Computed values

Task: estimate the DFT-PBE result for La₂NiZn₁₀ in I4/mmm.
Answer: maximum local spin moment 0.000 Bohr magnetons

Q: What does DFT-PBE give for MgNi3B2 in P6422?
A: The maximum local spin moment is 0.000 Bohr magnetons.

Task: estimate the DFT-r2SCAN result for Na2CuCrF7 in Imma.
Answer: maximum local spin moment 2.870 Bohr magnetons

Task: estimate the rVV10 result for MoReTe₄ in P6̄m2 (3 GPa).
Answer: maximum local spin moment 0.452 Bohr magnetons

Q: What does DFT-PBE give for Cr₁₃CoP₆ in P3m1?
A: The maximum local spin moment is 0.000 Bohr magnetons.

Task: estimate the DFT-PBE result for V₃Mn₃B in Fd3̄m.
Answer: maximum local spin moment 1.150 Bohr magnetons

Q: What does HSEsol give for HfVTi₂O₈ in Cmm2 (+1% isotropic strain within the (100) plane)?
A: The maximum local spin moment is 0.978 Bohr magnetons.

Task: estimate the PBE+U result for SrV₂Ta₂O₉ in Cmc2₁.
Answer: maximum local spin moment 1.930 Bohr magnetons

Q: What does DFT-HSE06 give for A-type samaria?
A: The maximum local spin moment is 4.910 Bohr magnetons.

Task: estimate the DFT-PBE result for LiNbO3-type nickel(II) titanate (-1% isotropic strain within the (0001) plane).
Answer: maximum local spin moment 1.415 Bohr magnetons, energy difference ΔE with respect to the unstrained lattice 2.028 meV atom⁻¹ and mean in-plane stress σ∥ (positive = tensile) -2.956 GPa
Experiment gives unstrained NiTiO3 (R-3) an ordered moment of 2.3 μB (for Ni, neutron diffraction).

Q: What does DFT-r2SCAN give for MnSb₂Se₄ in C2/m (magnetic ordering: ferromagnetic)?
A: The maximum local spin moment is 4.396 Bohr magnetons.

Q: What does DFT-r2SCAN give for NaMnVF₆ in P4₂nm?
A: The maximum local spin moment is 4.602 Bohr magnetons.

Task: estimate the PBE+D3(BJ) result for CrVS₄ in P2/m (-4.5% isotropic strain within the (001) plane).
Answer: maximum local spin moment 1.292 Bohr magnetons and mean in-plane stress σ∥ (positive = tensile) -7.771 GPa

Q: What does DFT-PBE give for rutile-type iron(II) fluoride (uniaxially strained by +1% along [001], zero transverse strain)?
A: The maximum local spin moment is 3.608 Bohr magnetons, the energy difference ΔE with respect to the unstrained lattice is 0.312 meV atom⁻¹ and the uniaxial stress (tension positive) is 1.504 GPa.
Measurements on unstrained FeF2 (rutile, P42/mnm) find an ordered moment of 4.05 μB (powder, for Fe, neutron diffraction).

Q: What does AM05 give for Mn₃FeF₈ in P2/m?
A: The maximum local spin moment is 4.558 Bohr magnetons.

Q: What does DFT-PBE give for Ti₃Ni₅P₄ in Pm?
A: The maximum local spin moment is 0.000 Bohr magnetons.

Task: estimate the DFT-PBE result for spinel cadmium chromium sulfide (+0.5% isotropic strain within the (001) plane).
Answer: maximum local spin moment 2.723 Bohr magnetons, energy difference ΔE with respect to the unstrained lattice 0.292 meV atom⁻¹ and mean in-plane stress σ∥ (positive = tensile) 0.480 GPa
Experiment gives unstrained CdCr2S4 (normal cubic spinel, Fd-3m) an ordered moment of 3 μB (single crystal, for Cr, 2 K, SQUID magnetometry).

Q: What does DFT-PBE give for NaCrO₂ (sodium chromite) in C2/m?
A: The maximum local spin moment is 2.988 Bohr magnetons.

Q: What does DFT-PBEsol give for Co₂RhNiP₂ in P6̄2m (uniaxially strained by +2% along [0001])?
A: The maximum local spin moment is 0.533 Bohr magnetons.

Task: estimate the DFT (LDA) result for In₂MnFeO₆ in P6̄m2 (strained +3.38% in shear between [0001] and [11̄00]).
Answer: maximum local spin moment 4.071 Bohr magnetons

Q: What does DFT-PBE give for Li2Ni3NbO8 in P63mc?
A: The maximum local spin moment is 0.733 Bohr magnetons.

Task: estimate the PBE+U result for Li4Nb3V5O16 in Cm.
Answer: maximum local spin moment 2.430 Bohr magnetons

Task: estimate the DFT-r2SCAN result for Rb₂V₆O₁₃ in C2/m.
Answer: maximum local spin moment 1.250 Bohr magnetons

Task: estimate the PBE+U result for Li2AgNiO3 in Pm.
Answer: maximum local spin moment 1.720 Bohr magnetons

Task: estimate the DFT-PBE result for LaCeBr₆ in P6̄ (uniaxially strained by +2% along [112̄0], zero transverse strain).
Answer: maximum local spin moment 0.959 Bohr magnetons, energy difference ΔE with respect to the unstrained lattice 1.006 meV atom⁻¹ and uniaxial stress (tension positive) 0.571 GPa

Q: What does DFT-PBEsol give for Ce₂YScO₆ in P3m1 (6 GPa)?
A: The maximum local spin moment is 0.875 Bohr magnetons.

Task: estimate the rSCAN result for MnGeTe2 in Pmmm.
Answer: maximum local spin moment 4.167 Bohr magnetons

Task: estimate the DFT-r2SCAN result for Cs₂VGe₃O₉ in P6₃/m.
Answer: maximum local spin moment 0.980 Bohr magnetons

Task: estimate the PBE+U result for Mn2TiVO6 in P-1.
Answer: maximum local spin moment 4.600 Bohr magnetons

Task: estimate the DFT-PBE result for LaFeAl₂O₆ in R32 (lattice parameters set to LaLuAl₂O₆ values).
Answer: maximum local spin moment 3.926 Bohr magnetons

Q: What does PBE+U give for BaCaCr2O6 in P4/mmm (-3% biaxial strain in the (001) plane) (remark: not the ground state; doubtful)?
A: The maximum local spin moment is 2.080 Bohr magnetons.

Task: estimate the DFT-r2SCAN result for MgNiB₃O₇ in Cmme.
Answer: maximum local spin moment 0.970 Bohr magnetons